Computed values

Ga2AlBAs4 (Pm), at 1.5 GPa / PET-OMat-S (machine-learned potential) / cell volume per atom 20.6 A^3/atom
tetragonal Pb₂ScNbO₆ (lead scandium niobate) (#123) / SevenNet-0+D3(BJ) (machine-learned potential) / cell volume per atom 13.7 A^3/atom
trigonal TaSi₃C₄ (#156) / PBEsol / cell volume per atom 11.3 A^3/atom
CaPbHfTiO6 (Pm), at 3 GPa / LAK (remark: doubtful: the cells may differ in a second way, such as a distortion that only some of them made, so their differences needn't come from the stated change) / cell volume per atom 13.0 A^3/atom
Li2PbMgP2O8 (P-3), +0.8% uniaxial strain along [11-20] / PBE / cell volume per atom 11.2 A^3/atom
orthorhombic Al₉VTa₂ (#69) / PBE / cell volume per atom 15.6 A^3/atom
rock salt titanium carbide, at 9 GPa / PBEsol / cell volume per atom 9.6 A^3/atom; vs expt.: TiC (Fm-3m) at ambient pressure: volume = 10.13 Å³/atom (diffraction)
tetragonal Ta₄HfN₅ (#139), at 3 GPa / PET-OMat-S (machine-learned potential) / cell volume per atom 10.9 A^3/atom
Be2Cr (P63/mmc), -0.8% biaxial strain in the (10-10) plane / PBE (remark: doubtful) / cell volume per atom 8.7 A^3/atom
Ge3SiO8 (C2/m) / rigid-ion Morse (force field) / cell volume per atom 9.1 A^3/atom
tetragonal AgRbO (#139), relaxed from I4/mmm / PBE / cell volume per atom 25.9 A^3/atom; vs expt.: volume = 23.74 Å³/atom (diffraction)
CoSe (P63/mmc), -3.6% uniaxial strain along [0001] / PBEsol / cell volume per atom 13.7 A^3/atom; vs expt.: unstrained CoSe (P63/mmc): volume = 15.12 Å³/atom (diffraction)
tetragonal AlInSc₂N₄ (#123), -0.5% uniaxial deformation along [001] / PET-OMAD-S (machine-learned potential) / cell volume per atom 10.9 A^3/atom
tetragonal lead titanate (#99) / PBE / cell volume per atom 14.0 A^3/atom; vs expt.: volume = 12.62 Å³/atom (298 K, diffraction)
tetragonal Ga₄PAs₃ (#121), -1.5% biaxial strain parallel to (001) / PBE / cell volume per atom 22.6 A^3/atom
CdZnV2O7 (C2), +0.75% biaxial strain in the (001) plane / LDA / cell volume per atom 12.5 A^3/atom